wurtzite ZnTe (space group P63mc); DD-RSH-CAM; computed E_gap 2.46 eV; vs observed: ZnTe (P63mc): band gap 2.3 eV (nanostructure, micro-photoluminescence of single nanowires at room temperature)
NaBeP (space group P-6m2); DFT-HSE06; computed E_gap 1.30 eV
ordered BaS0.5Te0.5 (space group P4/mmm); r2SCAN+D3(BJ); computed E_gap 2.06 eV
Sr2SnS3 (space group C2/c); DD-r2SCANH; computed E_gap 2.97 eV
hafnium oxide (space group C2/m), in the unit cell of TiO2; r2SCANh; computed E_gap 6.15 eV; vs observed: HfO2 (phase not stated): band gap 6.0 eV (gate dielectric)
3R-indium monoselenide; r2SCAN+rVV10; computed E_gap 0.79 eV; vs observed: band gap 1.32 eV (rhombohedral, indirect)
ordered Sc0.5In0.5N (space group P4/nmm); DFT-r2SCAN; computed E_gap 0.89 eV
ordered CuIn0.5Al0.5S1.5Se0.5 (space group P1); DFT-HSE06; computed E_gap 1.93 eV
ordered Zn0.5Cd0.5Te (space group P-4m2), periodic 1/1 multilayer; DD-r2SCANH; computed E_gap 2.02 eV
Nb-W compound Nb5W (space group C2/m); DFT (LDA); computed E_gap 0.00 eV
Sr2CaRuO6 (strontium calcium ruthenium oxide) (space group I4/m); rev-vdW-DF2; computed E_gap 0.00 eV
Ca-Y-Ir-Rh compound CaYIrRh3 (space group R3m); DFT (LDA); computed E_gap 0.00 eV
BiSb3O2Se4 (space group Cm); r2SCAN0+SOC; computed E_gap 1.52 eV
Ir5Al3 (space group Cmmm); DFT-HSE06; computed E_gap 0.00 eV
ordered Mg0.25Zn0.75Se0.75Te0.25 (space group Pmm2); DFT-HSE06; computed E_gap 2.17 eV
VIr2Zn (space group P4/mmm); PBEsol+DMFT; computed E_gap 0.00 eV
Sn2GeSe2S (space group Cm); DFT-HSE06; computed E_gap 0.39 eV
cesium tribromide (space group P-1); B1WC; computed E_gap 2.72 eV
Na2CdSnS4 (sodium cadmium tin sulfide) (space group I-4), applied [110]–[001] shear of +1.12%; r2SCAN+D3(BJ); computed E_gap 2.45 eV
Ni-Pt-Mn compound Ni2PtMn (space group P4/mmm); PBEsol+DMFT; computed E_gap 0.00 eV
4H-silver, uniaxial strain ∥ [11-20]: +1.2%; WC; computed E_gap 0.00 eV; vs observed: unstrained Ag (Fm-3m): band gap 0 eV (a metal, no gap)
Ag-Al compound Ag7Al (space group Fm-3m); DFT-r2SCAN; computed E_gap 0.00 eV
ordered Ba0.5Ca0.5Se (space group R-3m); DFT-HSE06; computed E_gap 2.77 eV
Ba-Zn-Al compound Ba2Zn2Al (space group Immm); DFT-HSE06; computed E_gap 0.00 eV